SrCaSn2O6 [Fm-3m] was studied in GGA-PBEsol, where its volume per atom equals 13 Å³/atom.

Within Stillinger-Weber (force field), Cd5S2Se2Te [I-4m2] ((100)-plane biaxial strain: +0.75%) is found to have a volume per atom of 28 Å³/atom.

Within bond-order (force field), Cd4Se3Te [P3m1] (+1.2% biaxial strain in the (0001) plane) is found to have a volume per atom of 29 Å³/atom.

Within MACE-MPA-0 (machine-learned potential), Ru4SnSi3 [R3] is found to have a volume per atom of 14 Å³/atom.

Within MACE-MPA-0 (machine-learned potential), MnFeNi6 [P4/mmm] ((110)-plane biaxial strain: +2.4%) is found to have a volume per atom of 12 Å³/atom.

Within GGA-PBEsol, Pd3Au3Sn2 [Pmm2] is found to have a volume per atom of 17 Å³/atom.

AgCuCl2 [P3m1] (+2.4% biaxial strain in the (0001) plane) was studied in DFT-LDA, where its volume per atom equals 21 Å³/atom.

Hf2ZrTiO8 [P-42m] was studied in GGA-PBE, where its volume per atom equals 11 Å³/atom.

Ga2NP [P3m1] was studied in rev-vdW-DF2, where its volume per atom equals 15 Å³/atom.

spinel ZnIn2O4 [Fd-3m] was studied in CHGNet 0.3.0 (machine-learned potential), where its volume per atom equals 13 Å³/atom.

Sr2HfTiO6 [Fm-3m] ((111)-plane biaxial strain: +2.4%) was studied in GGA-PBE, where its volume per atom equals 14 Å³/atom.

Within GGA-PBE, LiBiO3 [C2/c] is found to have a volume per atom of 14 Å³/atom.

Within RPBE, orthorhombic NiGe [Pnma] is found to have a volume per atom of 14 Å³/atom. In the lab, it shows a volume of 13.40 Å³/atom (diffraction).

ScGaAl2N4 [P4mm] (-1% axial strain in the [100] direction) was studied in PET-OMat-S (machine-learned potential), where its volume per atom equals 10 Å³/atom.

Within MACE-MPA-0 (machine-learned potential), NbWMo3 [Fmm2] (+1% biaxial strain in the (001) plane) is found to have a volume per atom of 16 Å³/atom.

CdI2-type MgI2 ((0001)-plane biaxial strain: +2%) was studied in PBE+D3(BJ), where its volume per atom equals 34 Å³/atom. Measurements on unstrained MgI2 (P-3m1) find a volume of 34.18 Å³/atom (150 K, diffraction).

Pb2TiSnO6 [P4/mmm] was studied in GGA-PBEsol, where its volume per atom equals 13 Å³/atom.

Within r²SCAN, L10 TiGa is found to have a volume per atom of 15 Å³/atom.

VN [P63/mmc] was studied in MACE-MPA-0 (machine-learned potential), where its volume per atom equals 9 Å³/atom. In experiments on VN (Fm-3m), the volume is 8.79 Å³/atom (diffraction).

Within GFN1-xTB (tight binding), fcc Cu (+3% axial strain in the [111] direction) is found to have a volume per atom of 14 Å³/atom. In the lab, unstrained Cu (Fm-3m) shows a volume of 11.81 Å³/atom (diffraction).

Li13Sn5 [P-3m1] (+1.6% axial strain in the [1-100] direction) was studied in GGA-PBEsol, where its volume per atom equals 18 Å³/atom. When unstrained Li13Sn5 (P-3m1) is measured, the volume is 18.20 Å³/atom (diffraction).

Within GGA-PBE, YHf2Ta [Pmm2] ((001)-plane biaxial strain: -1.6%) is found to have a volume per atom of 23 Å³/atom.

Within AM05, MgZn2O3 [F222] is found to have a volume per atom of 12 Å³/atom.

Within r²SCAN, GeSi3 [P3m1] ((0001)-plane biaxial strain: -1.5%) is found to have a volume per atom of 20 Å³/atom.